Task: estimate the PET-OMat-S (machine-learned potential) result for IrCu [I4₁/amd].
Answer: elastic constant C44 123.6 GPa, Poisson's ratio (Hill average) 0.338, longitudinal speed of sound in a polycrystal 4.652 km/s, transverse speed of sound in a polycrystal 2.300 km/s and elastic Debye temperature 324.5 K

Q: What does HSEsol give for ordered Zn₀.₂₅Cd₀.₇₅O [Pm3̄m]?
A: The theoretical band gap is 0.76 eV.
When Zn0.25Cd0.75O (alloy, Fm-3m) is measured, the optical gap is 2.8 eV.

Q: What does PBEsol+D3 give for Mg₂CdTeO₆ [R3]?
A: The volume is 11.3 Å³ per atom.

Task: estimate the DFT-LDA result for SiGe [P-6m2] (remark: doubtful: it includes the strain energy of another functional's geometry).
Answer: energy relative to the zinc blende structure 8.82 meV/atom

Task: estimate the HSE06+D3(BJ) result for ZrPtS₂Se₂ [P3̄m1].
Answer: elastic constant C33 51.18 GPa, elastic constant C44 22.09 GPa and Poisson's ratio (Hill average) 0.226

Q: What does GGA-PBEsol give for BaZn [Cmcm]?
A: The volume is 32.9 Å³ per atom.

Q: What does optB86b-vdW give for NaAlSnTeSe3 [P1] (at 6 GPa)?
A: The theoretical band gap is 1.20 eV.

Q: What does PET-MAD-S 1.6 (machine-learned potential) give for ordered Rb₀.₅Cs₀.₅ScTe₂ [P6̄m2]?
A: The elastic constant C44 is 21.15 GPa, the Poisson's ratio (Hill average) is 0.237, the longitudinal speed of sound in a polycrystal is 3.497 km/s, the transverse speed of sound in a polycrystal is 2.053 km/s and the elastic Debye temperature is 206.9 K.

Task: estimate the GFN1-xTB (tight binding) result for 10H-SiC [P3m1] ((101̄0) plane strained biaxially by +0.5%).
Answer: energy relative to the unstrained cell 0.793 meV/atom and mean in-plane stress, positive in tension 2.245 GPa

Task: estimate the rVV10 result for Ti₃S₂Se₄ [P3m1] ((0001) plane strained biaxially by +1%).
Answer: volume 21.8 Å³ per atom

Task: estimate the LC-ωPBE result for Na₂ThAs₂ [P3̄m1].
Answer: lowest optical phonon at the zone centre (negative if imaginary) 105.7 cm⁻¹

Q: What does r2SCANh give for CsClF₂ [R3̄m]?
A: The theoretical smallest direct gap is 5.258 eV.

Task: estimate the r2SCAN+D3(BJ)+SOC result for LaAu₂AgGa₂ [P3̄m1].
Answer: energy of formation -0.58 eV per atom

Q: What does HSE give for ordered Ti₀.₅Zr₀.₅Cu [P4mm] (at the lattice parameters of HfZrCu₂) (remark: without LO-TO splitting)?
A: The top optical phonon is 245 cm⁻¹.

Q: What does AM05 give for ordered Sr₀.₇₅Ca₀.₂₅Se₂ [P2]?
A: The volume is 27.8 Å³ per atom.

Task: estimate the EV93 result for BaNiSO [Cmcm].
Answer: theoretical band gap 0.00 eV

Task: estimate the MACE-MPA-0 (machine-learned potential) result for Sc₃SeS₂ [Immm].
Answer: energy of formation -1.78 eV per atom

Task: estimate the r²SCAN result for InAl₂PAs₂ [Imm2] (external pressure of 2 GPa).
Answer: theoretical band gap 1.84 eV

Task: estimate the PBEsol+D3(BJ) result for MgZnSe2 [P-4m2] (+1.5% shear strain between [100] and [001]).
Answer: energy relative to the unstrained cell 0.399 meV/atom and shear stress 0.369 GPa

Q: What does AM05 give for WPtCu [P4/nmm] (+2% biaxial strain in the (110) plane)?
A: The volume is 14.2 Å³ per atom.

Q: What does DD-RSH-CAM give for LuKO₂ [R3̄m]?
A: The theoretical band gap is 3.53 eV.

Task: estimate the vdW-DF3-opt1 result for PbGe₂Te₃ [Cm] (+2% biaxial strain parallel to (001), zero out-of-plane strain).
Answer: theoretical band gap 0.59 eV

Task: estimate the optPBE-vdW result for SiTeS [Ima2].
Answer: hole mass (harmonic mean over directions) 1.073 m_e, shear modulus (Hill average) 5.58 GPa, Young's modulus (Hill average) 14.42 GPa, highest zone-centre vibration of the computed cell 525.5 cm⁻¹ and Poisson's ratio (Hill average) 0.292

Q: What does r²SCAN give for Lu₄N₂TeSSe [Cm]?
A: The highest zone-centre vibration of the computed cell is 677.9 cm⁻¹ and the energy of mixing from Lu4N2S2Se and Lu4N2Te2Se in the C2/m structure is 23.93 meV/atom.